According to LDA, YSc<sub>2</sub> [P-3m1, trigonal] has a DOS near E<sub>F</sub> (about ±0.4 eV) of 1.793 states/eV per atom.
According to HSE06, a neutral H interstitial (H<sub>i</sub>) in Sc<sub>4</sub>Pt<sub>2</sub>AuAg [R-3m, rhombohedral] (32-atom supercell, referenced to the pure elements) (remark: doubtful: it includes the strain energy of another functional's geometry) has a formation energy E<sub>f</sub> of 0.00 eV.
According to PBEsol, ZrCo<sub>2</sub>Al(110) surface [Fm-3m, cubic] (8.5 Å slab) has a WF of 4.13 eV.
At the r2SCAN+SOC level, a neutral C interstitial in W2MoCrN4 [P-6m2] (32-atom cell, from the pure elements) shows a formation energy E<sub>f</sub> of 3.69 eV.
According to LDA, Pd<sub>3</sub>Au<sub>2</sub>Al(010) surface [Cmmm, orthorhombic] (18.6 Å slab) has a WF of 5.13 eV.
At the MACE-MPA-0 (machine-learned potential) level, La<sub>3</sub>AuAg<sub>3</sub> [Imm2, orthorhombic] shows a formation energy of -0.40 eV/atom.
At the LDA level, the (010) surface of Sc3TeSe [P21/m] (5.8 Å film) (remark: doubtful: the cell's symmetry or starting geometry may have kept it from a lower structure) shows a DOS near E<sub>F</sub> (about ±0.2 eV) of 1.446 states/eV per atom.
According to r2SCAN, a neutral Ti vacancy (V<sub>Ti</sub>) (10-fold site) in Ti<sub>3</sub>Ir<sub>2</sub>Si<sub>3</sub> [Cmcm, orthorhombic] (48 atoms per supercell) has a DOS near E<sub>F</sub> (about ±0.4 eV) of 0.619 states/eV per atom.
According to HISS, BaCuBi(110) surface [I4<sub>1</sub>md, tetragonal] (6.6 Å slab) has an ionization potential (IP) of 3.83 eV.
At the r2SCAN level, InAu<sub>5</sub>Sb<sub>2</sub> [P2<sub>1</sub>/m, monoclinic] shows a formation energy of 0.01 eV/atom.
At the HSE06+D3 level, a sheet of InSbS [C2/m] (1 layer) shows an electron effective mass of 0.25 m₀.
According to MS-B86bl, Mn<sub>2</sub>NiO<sub>8</sub> [P-3, trigonal] has a directionally averaged hole effective mass (harmonic mean) of 1.526 m₀ and a max. atomic spin moment m<sub>s</sub> of 1.417 μB.
According to r2SCAN, a neutral Rh vacancy (V<sub>Rh</sub>) (11-fold site) in Rh<sub>3</sub>Al<sub>4</sub> [R-3m, rhombohedral] (28 atoms per supercell) has a mean outward NN displacement Δr around the defect of 0.032 Å and a largest displacement of a host atom of 0.178 Å.
According to vdW-DF2, substitutional Sb on the Te site (Sb<sub>Te</sub>) (next to 1 Cd and 3 Zn) in MgCd<sub>2</sub>ZnTe<sub>4</sub> [R3m, rhombohedral] (sublattice concentration 1/16) (remark: doubtful: the moment doesn't fit the electron count, so bands are partly filled on this k-mesh) has a net magnetic moment of the simulation cell (spin only) of 0.504 μB and a max. atomic spin moment m<sub>s</sub> of 0.062 μB.
According to HISS, the (110) surface of V3SiC [Cmcm] (5.8 Å film) has a DOS near E<sub>F</sub> (about ±0.2 eV) of 0.446 states/eV per atom.
According to PBEsol, Al8AgWTi2 [P4mm, No. 99] has a DOS near E<sub>F</sub> (about ±0.4 eV) of 0.567 states/eV per atom, a spin polarization P close to the Fermi level of 0.17 % and a max. atomic spin moment m<sub>s</sub> of 0.180 μB.
According to mBEEF, Ag<sub>2</sub>SeO<sub>3</sub> [P2<sub>1</sub>/c, monoclinic] has a calculated max. energy gap near E<sub>F</sub> of 2.343 eV and a calculated HOMO-LUMO gap of 2.343 eV. Measurements on it find a band gap of 3.72 eV (powder, diffuse reflectance).
According to PBEsol, a neutral Ca vacancy (V<sub>Ca</sub>) in Ca<sub>2</sub>Pt<sub>4</sub>NiGe<sub>3</sub> [P-4m2, tetragonal] (30-atom supercell, referenced to the pure elements) has a formation energy E<sub>f</sub> of 3.47 eV.
At the HSE06 level, the (10-10) surface of VGaO3 [P63/mmc] (10.9 Å film) shows a max. atomic spin moment m<sub>s</sub> of 1.701 μB.
At the BEEF-vdW level, substitutional Al on the Sn site (Al<sub>Sn</sub>) (site 3 of 3) in SrSn<sub>5</sub>Te<sub>6</sub> [C2/m, monoclinic] (sublattice concentration 1/15) (remark: doubtful: it includes the strain energy of another functional's geometry) shows a ΔE<sub>sub</sub> of 0.69 eV.
At the optB88-vdW level, a substitutional Cu impurity at the Ni site (Cu(Ni)) in Al5NiIrRu3 [P4mm, No. 99] (1 in every 4 substituted) shows a DOS near E<sub>F</sub> (about ±0.4 eV) of 0.462 states/eV per atom.
According to r2SCAN+D3(BJ), a neutral Sc vacancy (V<sub>Sc</sub>) in MgSc<sub>2</sub>Br<sub>6</sub> [C2/m, monoclinic] (27 atoms per supercell) has a DOS near E<sub>F</sub> (about ±0.4 eV) of 0.443 states/eV per atom.
According to PBEsol, a (100) film of RuRh4Pt4 (about 8 Å thick (on the ordered crystal's own axes), with Pd for the outermost Pt) has a DOS near E<sub>F</sub> (about ±0.2 eV) of 1.531 states/eV per atom.
According to rev-vdW-DF2, Zr<sub>4</sub>Pt<sub>4</sub>SnGeSi<sub>2</sub> [Pm, monoclinic] (remark: doubtful) has an electron effective mass of 1.07 m₀.